{"compound": "CaZn4Cu", "space_group": "#65", "method": "LDA", "average volume per atom [Å3/atom]": 15.4}
{"compound": "HfZrTi2O8", "space_group": "#82", "method": "MACE-MPA-0+D3(BJ) (machine-learned potential)", "average volume per atom [Å3/atom]": 10.8}
{"compound": "ZrTiSe4", "space_group": "P2/m", "method": "PBE+D3(BJ)", "average volume per atom [Å3/atom]": 22.4, "experimental value": "volume = 23.13 Å³/atom (diffraction)"}
{"compound": "Ru4GeP", "space_group": "P4mm", "method": "optB86b-vdW", "average volume per atom [Å3/atom]": 14.2}
{"compound": "ZrHfGeSiO8", "space_group": "#47", "method": "PW91", "average volume per atom [Å3/atom]": 11.1}
{"compound": "MgAl2N2", "space_group": "#166", "method": "PBE", "average volume per atom [Å3/atom]": 11.5}
{"compound": "AuCu3Sn4", "space_group": "#164", "method": "PBEsol", "average volume per atom [Å3/atom]": 19.3}
{"compound": "ordered Ba0.5Sr0.5Ga4", "space_group": "#12", "method": "PBE", "average volume per atom [Å3/atom]": 22.7}
{"compound": "MgZnO2", "space_group": "P3m1", "method": "PBEsol", "average volume per atom [Å3/atom]": 11.9}
{"compound": "C40 niobium disilicide", "space_group": "#180", "method": "PBEsol", "average volume per atom [Å3/atom]": 14.4, "experimental value": "volume = 14.60 Å³/atom (diffraction)"}
{"compound": "Pb3C2Ge", "space_group": "#156", "method": "PET-MAD-S 1.6 (machine-learned potential)", "average volume per atom [Å3/atom]": 23.0}
{"compound": "lithium niobate", "space_group": "#12", "method": "SevenNet-0 (machine-learned potential)", "average volume per atom [Å3/atom]": 12.6, "experimental value": "LiNbO3 (R3c): volume = 10.55 Å³/atom (diffraction)"}
{"compound": "ZnCdIn2Al2O8", "space_group": "#44", "method": "MACE-MPA-0 (machine-learned potential)", "average volume per atom [Å3/atom]": 12.0}
{"compound": "AuSn2", "space_group": "Pbca", "method": "r²SCAN", "average volume per atom [Å3/atom]": 24.6, "experimental value": "volume = 23.72 Å³/atom (diffraction)"}
{"compound": "ordered BeSe0.75S0.25", "space_group": "#215", "method": "PET-OMAD-S (machine-learned potential)", "average volume per atom [Å3/atom]": 16.2}
{"compound": "Ba2HfZrS6", "space_group": "P21/c", "method": "PET-OMAD-S (machine-learned potential)", "average volume per atom [Å3/atom]": 24.1}
{"compound": "GeSiO4", "space_group": "Pmn21", "method": "PBEsol", "average volume per atom [Å3/atom]": 8.7}
{"compound": "cadmium oxide", "space_group": "#216", "method": "PET-OMat-S (machine-learned potential)", "average volume per atom [Å3/atom]": 17.1, "experimental value": "CdO (Fm-3m): volume = 12.95 Å³/atom (diffraction)"}
{"compound": "ScAlTaVO8", "space_group": "#82", "method": "r²SCAN", "average volume per atom [Å3/atom]": 10.2}
{"compound": "niobium monoxide", "space_group": "#221", "method": "PBEsol", "average volume per atom [Å3/atom]": 12.3, "experimental value": "volume = 12.44 Å³/atom (diffraction)"}
{"compound": "SnSb2S2Te2", "space_group": "#166", "method": "r²SCAN", "average volume per atom [Å3/atom]": 27.2}
{"compound": "Al2In2AsSb3", "space_group": "#38", "method": "LDA", "average volume per atom [Å3/atom]": 29.3}
{"compound": "NbSSe", "space_group": "#186", "method": "PBE+D3(BJ)", "average volume per atom [Å3/atom]": 19.4}
{"compound": "Te", "space_group": "Pm-3m", "method": "PET-OMat-S (machine-learned potential)", "average volume per atom [Å3/atom]": 32.9, "experimental value": "Te (P3221): volume = 33.77 Å³/atom (diffraction)"}
{"compound": "Hf2Zr3C2N3", "space_group": "#71", "method": "PBEsol", "average volume per atom [Å3/atom]": 12.0}
{"compound": "Cs4NaLiCo2F12", "space_group": "R3m", "method": "PBEsol", "average volume per atom [Å3/atom]": 16.2}
{"compound": "luzonite AlGa3As4", "space_group": "P-43m", "method": "PW91", "average volume per atom [Å3/atom]": 23.8}
{"compound": "RuRh2PtAl4", "space_group": "P4mm", "method": "PET-OMat-S (machine-learned potential)", "average volume per atom [Å3/atom]": 13.8}
{"compound": "NbP", "space_group": "P-6m2", "method": "PBEsol", "average volume per atom [Å3/atom]": 15.6}
{"compound": "TiWNi4", "space_group": "C2/m", "method": "PBEsol", "average volume per atom [Å3/atom]": 11.9}
{"compound": "Mg2TiGeO6", "space_group": "#146", "method": "rigid-ion Morse (force field)", "average volume per atom [Å3/atom]": 10.1}
{"compound": "MgNi2Ga", "space_group": "#225", "method": "r²SCAN", "average volume per atom [Å3/atom]": 12.5}